crystal	space group	case	theory	remark	result	experimental value
ordered CdSe0.5Te0.5	R3m	+1% biaxial strain in the (0001) plane	DFT (PBEsol)	-	calculated lowest direct bandgap 0.186 eV	-
H1 I1 K1 Li1	P4mm	+3% biaxial strain in the (100) plane, other dimensions held	DFT (PBE)	-	mean distance to the closest neighbouring atom 2.434 angstrom; shortest K–neighbor distance in the first coordination shell 2.968 angstrom; longest K bond length in the first coordination shell 2.968 angstrom	-
GaTe (gallium telluride)	-	two-dimensional crystal	SCAN	-	ionization potential 5.47 eV	-
TaWMo2N4 (tantalum tungsten molybdenum nitride)	P3m1	-	PET-OMat-S (machine-learned potential)	without LO-TO splitting	ω_max(Γ) 606 1/cm	-
CaCd2As2 (calcium cadmium arsenide)	P-3m1	+1.5% biaxial strain in the (0001) plane	WC	-	wavenumber of the lowest-lying optical phonon at the Brillouin zone centre (negative if imaginary) 65.45 1/cm	-
ordered SnS0.5Se0.5	Pmn21	-	DFT-LDA	-	hole effective mass mh* harmonically averaged over directions 0.235 m_e	-
ordered Hf0.5Zr0.5O2	P-4m2	-	rev-vdW-DF2	-	mean atomic volume 11.1 Å3/atom	-
HfSnSe4 (hafnium tin selenide)	P4/mmm	on the lattice of HfVSe4	DFT (PBE)	-	near-Fermi-level density of states (DOS, window half-width ≈ 0.2 eV) 0.454 states/eV per atom	-
Bi2GaInO6 (bismuth gallium indium oxide)	P-6m2	-	DFT (PBE)	-	mean atomic volume 15.1 Å3/atom	-
4H-SiC	P63mc	+4.5% biaxial strain in the (0001) plane	HSE06@PBE	-	calculated band gap Eg 2.72 eV	unstrained SiC (4H, P63mc): band gap 3.2 eV (300 K)
ordered Ge0.5Si0.5O2	I-4	+0.75% biaxial strain in the (001) plane	DFT (PBE)	without LO-TO splitting	ω_max(Γ) 983 1/cm	-
intermetallic Pd2Au2In3Sn	Amm2	-1.2% uniaxial strain along [001]	DFT (PBEsol)	-	near-Fermi-level density of states (DOS, window half-width ≈ 0.4 eV) 0.350 states/eV per atom; axial stress under uniaxial loading (tensile positive) -1.098 GPa	-
face-centered cubic W	-	-	PW91	-	mean atomic volume 16.5 Å3/atom	W (Im-3m): volume 15.85 Å³/atom (298 K, diffraction)
NbRuB (niobium ruthenium boride)	P-62m	+3% uniaxial strain along [11-20], other dimensions held	DFT (PBE)	-	near-Fermi-level density of states (DOS, window half-width ≈ 0.2 eV) 0.675 states/eV per atom; axial stress under uniaxial loading (tensile positive) 12.57 GPa	-
BiSc3N4 (bismuth scandium nitride)	C2/m	-	PET-OMAD-S (machine-learned potential)	-	formation energy -1.30 eV atom⁻¹	-
Se	Pm-3m	-	r2SCAN meta-GGA	-	calculated band gap Eg 0.00 eV	Se (grey (trigonal), P3121): band gap 1.8 eV
Bi2 O2 Se1	I4/mmm	at 3 GPa	MACE-MPA-0 (machine-learned potential)	-	mean atomic volume 18.5 Å3/atom	Bi2 O2 Se1 (I4/mmm) at ambient pressure: volume 18.49 Å³/atom (diffraction)
PdCuCo4	P4/mmm	-	vdW-DF	-	total magnetic moment per atom 1.30 μB per atom	-
Al1 B1 N2	P3m1	-	GW (G0W0@PBE)	-	calculated band gap Eg 5.60 eV	-
BaSrZr2O6 (barium strontium zirconium oxide)	P4/mmm	+3.6% biaxial strain in the (001) plane	r2SCAN meta-GGA	-	calculated lowest direct bandgap 3.799 eV	-
Zr3Sn3N8 (zirconium tin nitride)	R-3m	on the lattice of Zr3Ge3N8	HSE06@PBE	-	calculated band gap Eg 3.13 eV	-
As1 Ga1 In1 Sb1	Pmm2	+0.75% biaxial strain in the (010) plane	r2SCAN meta-GGA	-	mean atomic volume 29.0 Å3/atom	-
TaNb3VN5 (tantalum niobium vanadium nitride)	Cm	-1.2% biaxial strain in the (001) plane	r2SCAN meta-GGA	-	mean atomic volume 10.3 Å3/atom	-
AlB2-type MgB2	-	-	DFT-LDA	-	mean atomic volume 9.2 Å3/atom	volume 9.68 Å³/atom (diffraction)